At the DFT-PBEsol level, U₂BiSbTe₂ [P2₁/m] (m/n superlattice, m = 2, n = 2) shows an average distance d_avg from Sb to the 8 nearest atoms of 3.138 Å and an average distance d_avg from Bi to the 8 nearest atoms of 3.183 Å. At the DFT-PBEsol level, RbCs₂Cu₃P₂ [R3̄m] shows an average volume per atom of 26.9 Å3/atom. According to DFT-r2SCAN, BaPtGaSnGe [Aem2] (m/n superlattice, m = 1, n = 1) has a theoretical density of 8.388 g cm⁻³, an average nearest-neighbour interatomic distance of 2.730 Å, a cell length a of 6.666 Å, a cell parameter along the b axis of 6.636 Å, a cell length c of 10.62 Å and an average distance d_avg from Sn to the 4 nearest atoms of 2.808 Å. At the DFT (LDA) level, RuO2 [P42/mnm] shows a density of states N(E) averaged over approximately EF ± 0.4 eV of 0.656 states/eV per atom. According to TPSS, Fe₂NiAl [F4̄3m] has a density of states N(E) averaged over approximately EF ± 0.4 eV of 0.570 states/eV per atom, a spin polarisation near the Fermi level of -14.94 % and a maximum local spin moment of 2.606 μ_B. According to DFT-r2SCAN, Zr₂CN [Pmmn] (m/n superlattice, m = 2, n = 2) has a ΘD (elastic) of 728.9 K. At the PET-OMat-S (machine-learned potential) level, TaVIr₂ [P4/mmm] (m/n superlattice, m = 4, n = 4) shows an average volume per atom of 15.0 Å3/atom. According to MACE-MPA-0 (machine-learned potential), K2TiCl5 [P4/mmm] has a second-order elastic constant C44 of 1.19 GPa, a frequency of the highest optical mode at Γ in the computed cell of 329.7 1/cm and a VRH Poisson's ratio of 0.364. According to PET-MAD-S 1.6 (machine-learned potential), Cd3Zn3S2Te4 [Pm] has a ΔEf of -0.64 eV/atom. At the DFT-HSE06 level, AlSiP [P3m1] shows an average volume per atom of 20.4 Å3/atom. At the DFT-PBEsol level, AlB2-type CrB2 [P6/mmm] shows an average volume per atom of 7.4 Å3/atom. Experimentally, it has a volume of 7.82 Å³/atom (diffraction). At the DFT-PBEsol level, Hf₄In [Immm] shows a density of states N(E) averaged over approximately EF ± 0.4 eV of 1.037 states/eV per atom. At the DFT-PBEsol level, Ba2Cu3 [R-3m] shows a density of states N(E) averaged over approximately EF ± 0.4 eV of 0.510 states/eV per atom. At the DFT (LDA) level, wurtzite GaAs [P6₃mc] shows an incompressibility of 76 GPa. Experiment gives GaAs (cubic, F-43m) a bulk modulus of 75 GPa. According to DFT (LDA), V₅Pt [Cmmm] (remark: doubtful: it includes the strain energy of another functional's geometry) has a ΔEf of -0.27 eV/atom. At the DFT (LDA) level, Pt₃PdCoNiSi₃Ge₃ [Pm] (m/n superlattice, m = 1, n = 1) shows a density of states N(E) averaged over approximately EF ± 0.4 eV of 0.196 states/eV per atom.